Simulation summary

| crystal | space group | case | measured | functional | remark | theoretical VBM–CBM gap [eV] |
|---|---|---|---|---|---|---|
| AsCoO3 | P4mm, no. 99 | pressure: 5 GPa | - | PBE+rVV10L+U | doubtful: so small a gap may close between the k-points | 0.04 |
| BaPbZrHfO6 | Pmmm | - | - | r²SCAN | - | 3.97 |
| CdI2-type MgI2 | - | (0001) plane strained biaxially by +1.6%, remaining dimensions unchanged | - | HSE03 | - | 4.15 |
| TaW | Pm-3m | - | - | PBE | - | 0.00 |
| rutile (TiO2) | - | under biaxial strain of +1% in the (001) plane | unstrained TiO2 (rutile, P42/mnm): band gap 3.05 eV (298 K) | GW (G₀W₀@PBE) | - | 3.29 |
| W3Ta3PtAg | Pmmm | - | - | r²SCAN | - | 0.00 |
| In8P7As | Cm | -2% biaxial strain in the (010) plane | - | PBE+D3 | - | 0.62 |
| BaMnO3 | R3m, no. 160 | (0001) plane strained biaxially by +4.5%, remaining dimensions unchanged | - | HSE06 | - | 3.02 |
| MoSeO4 | P2/m | - | - | LDA | - | 0.00 |
| ordered In0.25Ga0.375Al0.375N | Pm, no. 6 | - | - | PBE0@PBE | - | 2.88 |
| ScNbO4 | P-4m2, no. 115 | pressure: 6 GPa | ScNbO4 (monoclinic wolframite-type, P2/c) at ambient pressure: band gap 4.8 eV (powder, UV-vis diffuse reflectance) | SCAN | - | 2.24 |
| SrCaHf2O6 | P4/mmm | - | - | PBE | - | 3.75 |
| AlN | Fm-3m, no. 225 | +2% [111] uniaxial strain, lateral dimensions fixed | unstrained AlN (2H, P63mc): band gap 6.2 eV (300 K) | B3LYP | - | 6.03 |
| ZrVMn | Imma, no. 74 | -0.75% [010] uniaxial strain | - | PBE | - | 0.00 |
| SiO2 | P6222, no. 180 | under biaxial strain of +2.4% in the (10-10) plane | unstrained SiO2 (quartz, P3121): band gap 9.0 eV (approximate) | HSE06@PBE | - | 7.33 |
| ZrFe6Ge6 | P6/mmm, no. 191 | treated as non-magnetic | - | PBE | - | 0.00 |
| zinc-blende FeO | F-43m | - | - | LDA | not the ground state | 0.00 |
| Ni4ZnPb | P-6m2, no. 187 | - | - | optB88-vdW | - | 0.00 |
| Zr3BC2 | I4/mmm, no. 139 | pressure: 16 GPa | - | PBEsol | - | 0.00 |
| WSTe | R3m, no. 160 | pressure: 4 GPa | - | PBE0 | - | 1.37 |
| WMoTe4 | P-6m2 | - | - | GW (G₀W₀@PBE) | - | 0.92 |
| HfNb5N6 | P-6m2, no. 187 | +2.4% [11-20] uniaxial strain, lateral dimensions fixed | - | optB86b-vdW | - | 0.00 |
| PtCu3As2 | P-4m2, no. 115 | shear strain of +4.5% between the [001] and [110] directions | - | LDA | - | 0.00 |
| HfTi2Ta3N6 | Pmm2 | +1.5% uniaxial strain along [001], other dimensions held | - | PW91 | - | 0.00 |
| PdSeO4 | C2/c, no. 15 | shear strain of +3.6% between the [100] and [010] directions | - | SCAN | - | 1.66 |
| SnI2 | - | sheet | - | WC | - | 1.97 |
| hexagonal LaBr3 | - | - | band gap 5.3 eV | GW (G₀W₀@PBE) | - | 5.97 |
| Sc2AlN3 | I4/mmm, no. 139 | under biaxial strain of -2.4% in the (110) plane | - | LDA | - | 0.00 |
| Ga4Al4N5P3 | Pm, no. 6 | - | - | PBEsol | - | 0.00 |
| Al3AsSb2 | P3m1 | -1% biaxial strain in the (10-10) plane | - | revTPSS | - | 0.58 |
| ordered In0.75Al0.25P0.5Sb0.5 | R3m, no. 160 | +1% [11-20] uniaxial strain | - | PW91 | - | 0.00 |
| Bi3InN4 | I4/mmm, no. 139 | - | - | HSE03 | - | 0.00 |